When CaBiS2Br (space group C2/m) (+3% biaxial strain in the (010) plane) is calculated with PBEsol, the V/N is 28 Å^3/atom.
When KNaLiSb (space group No. 160) is calculated with MACE-MPA-0 (machine-learned potential), the V/N is 33 Å^3/atom.
When GaBr2I (space group No. 12) is calculated with r2SCAN+D3(BJ), the V/N is 38 Å^3/atom.
When AgIn2Ga3S4Se4 (space group No. 3) is calculated with BLYP, the V/N is 28 Å^3/atom.
We ran r2SCAN+D3(BJ)-ATM on LaLu3Se4F4 (space group Imm2) and found that its V/N is 18 Å^3/atom.
Experiment gives Rb2O (Fm-3m) a volume of 25.52 Å³/atom (diffraction). When rubidium monoxide (space group No. 136) is calculated with OFR2, the V/N is 30 Å^3/atom.
We ran r2SCAN on ordered Sc0.75Al0.25N (space group No. 65) and found that its V/N is 11 Å^3/atom.
When BeCN2 (space group I-42d) (at 3 GPa) is calculated with PBEsol, the V/N is 9 Å^3/atom.
We ran r2SCAN on BeZn3SeS3 (space group No. 25) and found that its V/N is 19 Å^3/atom.
Experiment gives WNi4 (I4/m) a volume of 11.67 Å³/atom (diffraction). When WNi4 (space group No. 139) is calculated with r2SCAN, the V/N is 12 Å^3/atom.
When AgBi3O6 (space group No. 10) is calculated with PBEsol, the V/N is 15 Å^3/atom.
When unstrained ZnGeAs2 (I-42d) is measured, the volume is 22.40 Å³/atom (diffraction). When chalcopyrite zinc germanium arsenide (-3% uniaxial strain along [100]) is calculated with HSE06, the V/N is 23 Å^3/atom.
Experiment gives unstrained Pt3In (Pm-3m) a volume of 15.86 Å³/atom (diffraction). When L12 Pt3In (space group Pm-3m) (+2.4% uniaxial strain along [001]) is calculated with PBEsol, the V/N is 16 Å^3/atom.
We ran r2SCAN+rVV10+SOC on gallium germanium telluride (space group No. 12) and found that its V/N is 28 Å^3/atom.
In experiments on unstrained MnCo2Si (Fm-3m), the volume is 11.09 Å³/atom (diffraction). When Heusler MnCo2Si (space group No. 225) (+4.5% biaxial strain in the (110) plane) is calculated with PBEsol, the V/N is 11 Å^3/atom.
When HfZrS2Te2 (space group Cm) is calculated with rev-vdW-DF2, the V/N is 27 Å^3/atom.